Computed values

When AlGaIn2AsSb3 in Cm is calculated with PET-OMAD-S+D3(BJ) (machine-learned potential), the average volume per atom is 28.9 Å^3/atom. We ran SevenNet-0 (machine-learned potential) on In2Ni3Se2 in R-3m (at 8 GPa) and found that its average volume per atom is 16.0 Å^3/atom. When SnY2CaO6 in R3 (under biaxial strain of +4.5% in the (10-10) plane) is calculated with r2SCAN+rVV10, the average volume per atom is 14.5 Å^3/atom. When Zn2CdSe3 in P3m1 (at 1.5 GPa) is calculated with r²SCAN, the average volume per atom is 24.1 Å^3/atom. We ran r²SCAN on hexagonal-diamond Ge in P63/mmc (+1% uniaxial strain along [1-100]) and found that its average volume per atom is 23.0 Å^3/atom. Experiment gives unstrained Ge (Fd-3m) a volume of 22.63 Å³/atom (diffraction). We ran PET-OMat-S (machine-learned potential) on BiRuTa in F-43m and found that its average volume per atom is 21.0 Å^3/atom. When LuSc5N6 in P-3m1 is calculated with BEEF-vdW, the average volume per atom is 11.9 Å^3/atom. When SiGe3 in Imm2 is calculated with GFN1-xTB (tight binding), the average volume per atom is 23.7 Å^3/atom. We ran rVV10 on AlInO3 in Cmc2_1 and found that its average volume per atom is 12.6 Å^3/atom. We ran r²SCAN on SrB2PtO6 in R-3 (at 4 GPa) and found that its average volume per atom is 11.2 Å^3/atom. When Rb2HCl in P4/mmm is calculated with r²SCAN, the average volume per atom is 33.4 Å^3/atom. We ran r2SCAN+SOC on YAgK2I6 in R3 and found that its average volume per atom is 41.6 Å^3/atom.